BaCaRuO₄ [I4mm, no. 107] | AM05 | density of electronic states g(E) within roughly 0.2 eV on either side of the Fermi level 0.512 states/eV per atom
Li₂AuCuCd₄ [R3m, no. 160] | PET-OMAD-S (machine-learned potential) | wavenumber of the lowest-lying optical phonon at the Brillouin zone centre (negative if imaginary) 44.33 cm^-1
GST225 [Cm, no. 8], uniaxial strain ∥ [001]: -3% | PBE | total energy per atom referenced to zero strain 5.729 meV/atom | tension-positive uniaxial stress -1.947 GPa
RuMoN₂ [R3̄m, no. 166] | r2SCAN | density of electronic states g(E) within roughly 0.2 eV on either side of the Fermi level 0.728 states/eV per atom | average electron speed at the Fermi level 4.481 10⁵ m/s
HfTi₂Nb₂N₅ [R3̄m, no. 166], uniaxial strain ∥ [112̄0]: +2.4% | PBEsol | mean atomic volume 10.3 Å^3/atom
Ge₂SiN₄ [I4̄2d, no. 122], +1% (001) biaxial strain | PBE | total energy per atom referenced to zero strain 1.880 meV/atom | mean in-plane normal stress in the tension-positive convention 2.823 GPa
CaPbF4 [P4/nmm] | PET-MAD-S 1.6+D3(BJ) (machine-learned potential) (remark: without LO-TO splitting) | highest phonon wavenumber at q = 0 (without LO–TO splitting) 457 cm^-1
GdRh₅ [P6/mmm, no. 191], cell parameters taken from GdCo₅ | WC | density of electronic states g(E) within roughly 0.2 eV on either side of the Fermi level 0.877 states/eV per atom | spin polarisation of the electronic states near the Fermi level 3.18 %
Mg₂Cd₆S₃Se₅ [Cm, no. 8] | r2SCAN | mean atomic volume 26.9 Å^3/atom
triclinic nickel(II) metavanadate, uniaxial strain ∥ [001]: -2% | PBEsol | cell length a 4.768 Å | lattice constant b 7.091 Å | lattice parameter c 8.513 Å | crystal density 4.557 g/cm3 | average nearest-neighbour interatomic distance 1.726 Å | smallest first-neighbour distance of vanadium 1.627 Å; vs experimental value: NiV2O6 (P-1): a = 4.791, b = 7.13, c = 8.825 Å (powder X-ray diffraction, on the paper's own axes)
Zn₃InAlO₆ [R3m, no. 160], at 5 GPa | PBEsol | cell length a 3.261 Å | lattice parameter c 41.30 Å | crystal density 5.684 g/cm3 | average nearest-neighbour interatomic distance 1.955 Å | smallest first-neighbour distance of oxygen 1.906 Å | largest O–ligand distance in the first coordination shell 2.139 Å
HfNb₂Mo₃N₆ [P3m1, no. 156], +3% strain along [11̄00], no Poisson relaxation | PBEsol | density of electronic states g(E) within roughly 0.4 eV on either side of the Fermi level 0.397 states/eV per atom | total energy per atom referenced to zero strain 14.24 meV/atom | tension-positive uniaxial stress 14.68 GPa